Simulation summary

Mg2PbSnS4 [P2/m] | M08-HX | calculated Eg^dir 3.678 eV
V3W [#225] | rSCAN | near-Fermi-level density of states (DOS, window half-width ≈ 0.2 eV) 1.334 states/eV per atom | avg. Fermi velocity vF 4.440 10⁵ m/s
CsBaBr3 [#140] | HISS | average electron effective mass 0.39 mₑ
BiSbTe3 [#11] | HSE06 hybrid DFT (remark: without LO-TO splitting) | top zone-centre optical mode 169 1/cm [experimental value: BiSbTe3 (alloy, R-3m): highest zone-centre phonon = 155.5 cm⁻¹ (Raman)]